DFT results

FeCo, slab model of the (110) surface, ~12 Å thick, outermost Fe replaced by Ru by DFT (PBEsol) => vacuum work function 5.01 eV
cubic palladium diselenide, (001) surface plane, thickness t = 6.2 Å by DFT (PBE) => vacuum work function 5.11 eV; vs experiment: PdSe2 (puckered pentagonal layered, Pbca): work function = 4.88 eV (film, 20 layers, Kelvin probe force microscopy)
TiNb2CN2 [I4mm], (110) surface, 4.4 Å film by rev-vdW-DF2 => vacuum work function 3.56 eV
HgSbTe₂ [No. 187], (112̄0) surface plane, thickness t = 10.3 Å by DFT (PBE) => vacuum work function 4.40 eV
NbTi₂N₃ [No. 139], (001) surface plane, thickness t = 6.5 Å by DFT (PBE) => vacuum work function 3.05 eV
FeSb₂ (iron diantimonide) [No. 58], (001) surface plane, thickness t = 4.7 Å by DFT-LDA (remark: doubtful) => vacuum work function 4.41 eV
B₃SbAs₂ [No. 44], (010) surface plane, thickness t = 5.2 Å by HSEsol (remark: doubtful) => vacuum work function 5.38 eV
Sn₂Pb₂Au [No. 41], (100) surface plane, thickness t = 13.9 Å by DFT (PBEsol) => vacuum work function 3.82 eV
Th2Ag, (101) film, about 9 Å thick, with Hg for the outermost Ag by DFT (PBEsol) => vacuum work function 3.55 eV
Sn₃Sc [No. 194], (0001) surface plane, thickness t = 5.6 Å by r2SCAN meta-GGA (remark: doubtful) => vacuum work function 4.05 eV
TiW3 [Cmmm], (010) surface, 6.7 Å film by DFT (PBE) => vacuum work function 4.83 eV
Bi (bismuth), slab model of the (112̄0) surface, ~9 Å thick, outermost Bi replaced by Sn by HSEsol (remark: doubtful: this k-mesh is coarse for a metal) => vacuum work function 4.22 eV
AuCuSn2 [P-3m1], (11-20) surface, 8.5 Å film by DFT (PBEsol) => vacuum work function 4.56 eV
orthorhombic PtSi [Pnma], (100) surface, 16.8 Å film by DFT-LDA => vacuum work function 5.21 eV; vs experiment: PtSi (Pnma): work function = 5.4 eV (approximate mid-value of reported values)
ordered FeSe₀.₅Te₀.₅ [No. 187], (112̄0) surface plane, thickness t = 6.0 Å by DFT (PBE) => vacuum work function 4.98 eV
Sn₂Ni₃Ag₂ [No. 8], (010) surface plane, thickness t = 6.0 Å by DFT-LDA => vacuum work function 4.73 eV